DFT results

Crystal; Symmetry; System; Method; Remark; Result; experiment
trigonal AlBNP; P3m1, trigonal; +2% biaxial strain in the (0001) plane, other dimensions held; GW (G0W0 from PBE); -; computed minimum direct energy gap 2.128 eV; -
orthorhombic barium strontium palladium oxide (BaSrPdO3); Imm2, orthorhombic; on the lattice of BaSrCuO3; DFT-PBEsol; -; computed energy gap 0.27 eV; -
Mg2ScVO6; Cc; -; r2SCAN+rVV10; doubtful: it includes the strain energy of another functional's geometry; formation energy -3.00 eV per atom; -
iron monoselenide (FeSe); -; freestanding sheet; DFT-PBEsol; doubtful: the cells may be in different spin or electronic states, so their differences needn't come from the stated change; work function 4.40 eV; -
orthorhombic zirconium vanadium silicide (ZrVSi4); F222, orthorhombic; -; DFT-PBE; doubtful: it includes the strain energy of another functional's geometry; formation energy -0.44 eV per atom; -
tetragonal LiZnSbS4; I-4, tetragonal; at 0.5 GPa; DFT-PBE; -; "a 5.781 Å; unit-cell edge length c 10.07 Å; density ρ 3.181 g/cm^3; nearest-neighbor distance averaged over all atoms 2.371 Å; Sb-site bond length averaged over the 4 nearest neighbours 2.374 Å"; -
tetragonal Cr-Pt-Ni compound Cr5PtNi4; P4/mmm, tetragonal; -; SevenNet-0 (machine-learned potential); -; "G_Hill 70.91 GPa; E_Hill 193.9 GPa; elastic constant C11 389.6 GPa; elastic constant C12 118.5 GPa; elastic constant C13 210.1 GPa; elastic constant C33 345.8 GPa"; -
trigonal magnesium zinc cobalt oxide (MgZn4CoO6); P3m1, trigonal; -; DFT (r2SCAN); not the ground state; maximum site-projected spin moment 2.458 μB; -
orthorhombic Al4AsSb3; Amm2, orthorhombic; -; DFT (r2SCAN); -; hole effective mass (harmonic mean over directions) 0.216 m_0; -
hexagonal zirconium monosulfide (ZrS); P6_3/mmc, hexagonal; -; DFT-PBEsol; -; V/N 17.1 Å^3/atom; ZrS (P4/nmm): volume 19.88 Å³/atom (diffraction)
InGa3PAs3; Pmm2; +1.5% uniaxial strain along [010]; DFT-PBE; doubtful: the gap is so narrow that the bands may be crossed or inverted; computed minimum direct energy gap 0.098 eV; -
IrCo3GeSi3; R3; +1% uniaxial strain along [11-20]; DFT-PBEsol; -; "unit-cell edge length c 7.894 Å; density ρ 9.358 g/cm^3; nearest-neighbor distance averaged over all atoms 2.342 Å; shortest Co nearest-neighbour distance 2.327 Å; maximum distance from Co to its first-shell neighbors 2.834 Å; mean strain normal to the load axis -0.305 %"; -
tetragonal Sc2O2Te; I4/mmm, tetragonal; +2% uniaxial strain along [001]; rSCAN; -; computed energy gap 0.29 eV; -
tetragonal barium strontium zirconium oxide (BaSrZr2O6); P4/mmm, tetragonal; at 4.5 GPa; hybrid DFT (HSE06); -; computed minimum direct energy gap 4.874 eV; -
trigonal hafnium zirconium niobium nitride (HfZrNbN3); P-3m1, trigonal; P-3m1 order with 0% unlike pairs; PET-OMat-S (machine-learned potential); -; formation energy -1.52 eV per atom; -
cubic strontium tin lead oxide (Sr2SnPbO6); Fm-3m, cubic; -; DFT-PBE; -; V/N 14.8 Å^3/atom; -